Calculated properties

At the rev-vdW-DF2 level, paraelectric LiNbO3 (biaxially strained by +1.5% in the (0001) plane) shows a mean atomic volume of 11.1 Å3/atom. In experiments on unstrained LiNbO3 (R-3c), the volume is 10.29 Å³/atom (diffraction).
According to DFT-r2SCAN, CdO8Sc4Zn (F-43m) (+3% [110]/[001] shear strain) has an average electron effective mass of 0.41 m₀.
According to MACE-MPA-0 (machine-learned potential), GeO6Zr2 (P-3m1) has a lowest zone-centre optic mode frequency (negative when imaginary) of -128.2 1/cm.
According to DFT-PBEsol, Al3InO8Zn2 (R-3m) (+1.2% [1-100]/[0001] shear strain) (remark: doubtful) has a hole effective mass (harmonic mean over directions) of 1.742 m₀.